Compound, Symmetry, Case, Functional, Remark, Result, experimental value
Ca1 O6 Pb1 Ru2, "I-42m, No. 121", -, PBE, -, V/N 12 Å3/atom, -
VMoN2, P4/mmm, at 6 GPa, PBEsol, -, electronic DOS in a window of about ±0.2 eV centered on the Fermi energy 0.783 states/eV per atom; electron spin polarization in an energy window around E_F 14.29 %, -
ScCu2InO4, C2/m, "+3% uniaxial strain along [001], other dimensions held", PBEsol, doubtful, "average electronic part of the relative permittivity 5.707; n_avg (long-wavelength limit, mean over directions) 2.389", -
cubic SrTiO3, "Pm-3m, No. 221", 20 GPa, PBEsol, -, "lowest optical phonon frequency at Γ (imaginary shown as negative) 149.3 1/cm; average electronic part of the relative permittivity 6.237; n_avg (long-wavelength limit, mean over directions) 2.498; linear birefringence (e-ray index minus o-ray index) 0.000", "SrTiO3 (Pm-3m) at ambient pressure: electronic permittivity = 5.8 (powder, infrared reflectivity fit); SrTiO3 (cubic, Pm-3m) at ambient pressure: refractive index = 2.4082 (at 589 nm); SrTiO3 (phase not stated) at ambient pressure: size of the birefringence = 0.001 (single crystal, 99% 18O-substituted, ferroelectric, approximate low-temperature maximum, zero field, rotating analyzer)"
MgGeN2, P3m1, -, r2SCAN, -, isotropic shear modulus μ (Hill approximation) 78.69 GPa; polycrystalline Young's modulus (Hill) 199.7 GPa; C11 269.7 GPa; C12 98.98 GPa; C13 66.91 GPa, -
ordered Sc0.75Al0.25N, "I4/mmm, No. 139", (001) plane strained biaxially by -0.5%, r2SCAN, -, theoretical minimum vertical band gap 0.769 eV, -
8H-ZnS, P63mc, -4.5% biaxial strain in the (0001) plane, MACE-MPA-0 (machine-learned potential), -, V/N 19 Å3/atom, "unstrained ZnS (8-layer polytype, P63mc): volume = 19.71 Å³/atom (diffraction)"
Ge2 O8 Si1 Sn1, "Pm, No. 6", -, HSE06@PBE, -, theoretical minimum vertical band gap 3.613 eV, -